Simulation summary

According to AM05, Ba2O6PbTi (P4/mmm) has a mean atomic volume of 14.1 A^3/atom.
According to r2SCAN, ordered YSc0.5In1.5N3 (C2) (+1.6% uniaxial strain parallel to [001]) has a mean atomic volume of 13.3 A^3/atom.
At the PBE level, gallium tantalate (Cmc2_1) shows a mean atomic volume of 13.0 A^3/atom.
At the SevenNet-0 (machine-learned potential) level, Al2LaO6Ti (R32) (at a pressure of 8 GPa) shows a mean atomic volume of 10.1 A^3/atom.
According to PBE, CoNi2PtSi2 (P3m1) has a mean atomic volume of 11.9 A^3/atom.
At the r2SCAN level, Au3Pd3Sn2 (Pmm2) (at a pressure of 4 GPa) shows a mean atomic volume of 17.0 A^3/atom.
Experiment gives unstrained LaCuOSe (P4/nmm) a volume of 18.19 Å³/atom (diffraction). At the BLYP level, lanthanum copper oxyselenide (P4/nmm) (+2% isotropic strain within the (110) plane) shows a mean atomic volume of 20.1 A^3/atom.
At the PBEsol level, Bi2Ir (P2_1/c) shows a mean atomic volume of 24.6 A^3/atom.
In experiments on ScBO3 (R-3c), the volume is 9.93 Å³/atom (diffraction). According to PBE, calcite-type scandium borate has a mean atomic volume of 10.2 A^3/atom.
According to PBEsol+D3(BJ), BaBiBrO2 (I4mm) has a mean atomic volume of 21.3 A^3/atom.
At the PBE level, KBiHf2O6 (P4/mmm) shows a mean atomic volume of 14.0 A^3/atom.
According to MACE-MPA-0 (machine-learned potential), MoN2Nb (P-3m1) (+1% uniaxial strain parallel to [0001]) has a mean atomic volume of 10.5 A^3/atom.
According to PBE, ordered Ta1.5Nb0.5TiC3 (Pm) has a mean atomic volume of 10.9 A^3/atom.
According to PBE, CuNiS2 (P-6m2) has a mean atomic volume of 16.4 A^3/atom.
In experiments on unstrained Li2S (Fm-3m), the volume is 15.62 Å³/atom (diffraction). According to WC, antifluorite Li2S (Fm-3m) (+1% biaxial strain in the (001) plane) has a mean atomic volume of 15.8 A^3/atom.
According to r2SCAN+rVV10, HfSSe (P21/m) (+1.6% uniaxial strain along [001]) has a mean atomic volume of 24.1 A^3/atom.
When HfO2 (Fm-3m) is measured, the volume is 11.15 Å³/atom (diffraction). At the PBEsol level, cubic HfO2 (Fm-3m) shows a mean atomic volume of 10.5 A^3/atom.
According to GFN1-xTB (tight binding), B3GaP4 (Imm2) (at a pressure of 3 GPa) has a mean atomic volume of 17.1 A^3/atom.
According to MACE-MPA-0 (machine-learned potential), WTiO4 (C2/m) (-0.5% biaxial strain in the (001) plane) has a mean atomic volume of 12.6 A^3/atom.
Measurements on CuInSe2 (I-42d) find a volume of 24.29 Å³/atom (diffraction). According to PBEsol, alpha-copper indium diselenide has a mean atomic volume of 24.1 A^3/atom.
Measurements on Sn (Fd-3m) find a volume of 34.19 Å³/atom (diffraction). At the r2SCAN level, α-tin (Fd-3m) shows a mean atomic volume of 35.4 A^3/atom.
At the MACE-MPA-0 (machine-learned potential) level, In6Te (R-3m) shows a mean atomic volume of 39.7 A^3/atom.
At the MACE-MPA-0 (machine-learned potential) level, CoMo (P4/mmm) shows a mean atomic volume of 13.4 A^3/atom.
According to GFN1-xTB (tight binding), zinc-blende AlP (F-43m) (+0.8% biaxial strain in the (001) plane) has a mean atomic volume of 21.7 A^3/atom.
When CaSi2 (P-3m1) is measured, the volume is 22.25 Å³/atom (diffraction). At the PBEsol level, calcium disilicide (Fm-3m) shows a mean atomic volume of 23.1 A^3/atom.
When AuZn (Pm-3m) is measured, the volume is 16.23 Å³/atom (diffraction). At the PBEsol level, B2 AuZn (Pm-3m) shows a mean atomic volume of 15.3 A^3/atom.
In the lab, unstrained AuGeLi2 (F-43m) shows a volume of 14.68 Å³/atom (diffraction). According to PBEsol, AuGeLi2 (F-43m) (+0.8% uniaxial strain parallel to [001]) has a mean atomic volume of 14.5 A^3/atom.
According to PBE, CoCu (P3m1) has a mean atomic volume of 11.4 A^3/atom.
At the MACE-MPA-0 (machine-learned potential) level, ordered Ge0.5SiSn0.5C (Imm2) (-0.5% uniaxial strain parallel to [010]) shows a mean atomic volume of 15.2 A^3/atom.
At the r2SCAN level, Cd5HgS6 (Cm) shows a mean atomic volume of 25.6 A^3/atom.
According to MACE-MPA-0 (machine-learned potential), ordered Ba0.5Sr0.5RuO3 (Fm-3m) (at a pressure of 7.5 GPa) has a mean atomic volume of 12.5 A^3/atom.
According to PET-OMat-S (machine-learned potential), Cr3Si4As2 (C222) has a mean atomic volume of 13.0 A^3/atom.